Calculated properties

According to BEEF-vdW, VWZn in P3m1 ((11-20)-plane biaxial strain: +2%) has a density of electronic states g(E) within roughly 0.2 eV on either side of the Fermi level of 0.895 states/eV per atom, an average Fermi velocity of 2.717 10⁵ m/s, a strain energy of 11.81 meV per atom and an average in-plane stress (σ_xx + σ_yy)/2 (tensile > 0) of 6.029 GPa. At the SevenNet-l3i5 (machine-learned potential) level, Ba2CdO3 in I4/mmm shows a c44 of 26.82 GPa, a Voigt-Reuss-Hill Poisson ratio ν_VRH of 0.257, a polycrystalline longitudinal sound velocity of 3.776 km s⁻¹, a polycrystalline transverse sound velocity of 2.161 km s⁻¹ and a Debye temperature (elastic) of 263.9 K. As measured, HfN (Fm-3m) has a bulk modulus of 260 GPa. According to SOGGA11, HfN in P63/mmc (started as P63/mmc) has an incompressibility of 277 GPa. At the HSE06 hybrid DFT level, Nb3Mo3PbGe in R3 (uniaxial strain ε = +3% along [0001]) shows a computed E_gap of 0.00 eV. According to HSE06 hybrid DFT, Sc3Cu4 in I4/mmm ((001)-plane biaxial strain: -1.6%) has a density of electronic states g(E) within roughly 0.2 eV on either side of the Fermi level of 0.395 states/eV per atom, a degree of spin polarisation around E_F of 23.43 %, a maximum spin magnetic moment on a single atom of 0.348 μ_B, a strain energy of 3.359 meV per atom and an average in-plane stress (σ_xx + σ_yy)/2 (tensile > 0) of -2.124 GPa. According to rev-vdW-DF2, Cs2PtF6 in P-3m1 (remark: doubtful) has a harmonic mean of the directional hole effective masses of 7.507 m_0. According to DFT (PBEsol), FrLiHgS2 in I-4m2 (remark: doubtful) has a static dielectric constant ε_0 of 13.8. At the HSE06 hybrid DFT level, Ru4Ni5 in I4/mmm shows a c33 of 413.9 GPa, a c44 of 142.5 GPa, a Voigt-Reuss-Hill Poisson ratio ν_VRH of 0.315, a polycrystalline longitudinal sound velocity of 6.172 km s⁻¹, a polycrystalline transverse sound velocity of 3.211 km s⁻¹ and a Debye temperature (elastic) of 469.9 K. At the OFR2 level, Ta3Ti3Ir2 in R32 shows a density of electronic states g(E) within roughly 0.2 eV on either side of the Fermi level of 0.726 states/eV per atom. According to DFT (PBEsol), Co9B2Ge4 in I-42m (uniaxial strain ε = +3% along [001]) has a density of electronic states g(E) within roughly 0.4 eV on either side of the Fermi level of 0.860 states/eV per atom, a degree of spin polarisation around E_F of -22.72 %, a maximum spin magnetic moment on a single atom of 0.587 μ_B, a strain energy of 5.820 meV per atom and an applied uniaxial stress (σ > 0 for tension) of 6.406 GPa. According to SCAN, Pb2FeH6 in Fm-3m has a m_e* of 0.75 m_0. At the rev-vdW-DF2 level, PbMgSe2 in Pmmn (+3% shear strain between [010] and [100]) shows a strain energy of 3.192 meV per atom and a shearing stress of 1.174 GPa. According to HSE06 hybrid DFT, CsRbCu2F6 in I422 (under an applied pressure of 2 GPa) has a volume per atom of 15.2 Å³/atom. According to PBE0, Hg2CdSeTe2 in P3m1 (lattice parameters set to Hg2ZnSeTe2 values) has a computed E_gap of 0.84 eV. At the DFT (PBEsol) level, Li2CdGeS3Se in Cm shows a Debye temperature (elastic) of 258.8 K. At the SCAN level, MgCuPI in Pmm2 shows a density of electronic states g(E) within roughly 0.2 eV on either side of the Fermi level of 0.455 states/eV per atom and an average Fermi velocity of 3.318 10⁵ m/s. At the r2SCAN meta-GGA level, La2Ni4ZnTl3 in P-4m2 shows a ΔH_f of -0.16 eV atom⁻¹. In the lab, CaCl2 (Pnnm) shows a volume of 28.09 Å³/atom (diffraction). According to r2SCAN meta-GGA, CaCl2 in Pnma has a volume per atom of 29.3 Å³/atom. According to SCAN, IrCoAl2 in P4/mmm (+2% biaxial strain in the (001) plane) has a density of electronic states g(E) within roughly 0.2 eV on either side of the Fermi level of 0.215 states/eV per atom, an average Fermi velocity of 6.420 10⁵ m/s, a degree of spin polarisation around E_F of 25.60 % and a maximum spin magnetic moment on a single atom of 0.658 μ_B. At the r2SCAN+D3(BJ) level, Ti2SnPtSe8 in P2/m shows a density of electronic states g(E) within roughly 0.4 eV on either side of the Fermi level of 0.259 states/eV per atom. At the HSE06 hybrid DFT level, Mg8SeTe7 in Fmm2 ((100)-plane biaxial strain: +1.5%) shows a computed lowest direct band-gap energy E_dir of 2.964 eV, a harmonic mean of the directional hole effective masses of 0.679 m_0, a strain energy of 2.924 meV per atom and an average in-plane stress (σ_xx + σ_yy)/2 (tensile > 0) of 0.969 GPa. At the PET-OMat-S (machine-learned potential) level, Ta7V in Pmmm ((100)-plane biaxial strain: +0.8%) shows a strain energy of 1.237 meV per atom and an average in-plane stress (σ_xx + σ_yy)/2 (tensile > 0) of 1.350 GPa. At the SCAN0 level, C18H4Br4N4S4 in P-1 shows a computed E_gap of 2.89 eV. According to PBEsol+DMFT, TiFe2Zn in P4/mmm (lattice parameters set to TiFe2Cd values) has a largest long-lived d-shell local moment in the paramagnetic state of 1.482 μ_B, a largest instantaneous d-shell moment m_inst of 2.208 μ_B and a m*/m_band of 2.890. According to HSE06 hybrid DFT, Cs2SiF2Br2Cl2 in Fmmm has a volume per atom of 31.5 Å³/atom. At the HSE06 hybrid DFT level, Sc5AgS8 in F-43m shows a unit-cell edge length a of 10.74 Å, a calculated density of 3.160 g/cm³, a nearest-neighbor distance averaged over all atoms of 2.501 Å, a d_min(Sc–first shell) of 2.472 Å and a longest Sc bond length in the first coordination shell of 2.661 Å. At the EAM (force field) level, Ni5Pd in P4/mmm shows an incompressibility of 162 GPa. At the PET-OMAD-S (machine-learned potential) level, Ti2Mo5 in C2/m shows a Hill-averaged shear modulus G_H of 68.29 GPa, a Young's modulus E in the Hill approximation of 184.4 GPa, a Voigt-Reuss-Hill Poisson ratio ν_VRH of 0.350, a polycrystalline longitudinal sound velocity of 5.757 km s⁻¹, a polycrystalline transverse sound velocity of 2.766 km s⁻¹ and a Debye temperature (elastic) of 373.0 K. At the AM05 level, Mn2Fe3Ni5 in P4/mmm shows a density of electronic states g(E) within roughly 0.2 eV on either side of the Fermi level of 1.113 states/eV per atom, a degree of spin polarisation around E_F of 25.25 % and a maximum spin magnetic moment on a single atom of 2.522 μ_B. According to PET-MAD-S 1.6 (machine-learned potential), WAlO4 in Cmmm has an energy relative to the P21/c ordering of -106.6 meV per atom. At the PET-MAD-S 1.6 (machine-learned potential) level, Mg2GeO4 in I-42d ((001)-plane biaxial strain: -1.5%) shows a strain energy of 2.119 meV per atom and an average in-plane stress (σ_xx + σ_yy)/2 (tensile > 0) of -1.803 GPa. According to r2SCAN meta-GGA, ZnSnSb2 in I-42d (uniaxial strain ε = +0.8% along [110]) has a strain averaged over the two transverse directions of -0.196 %.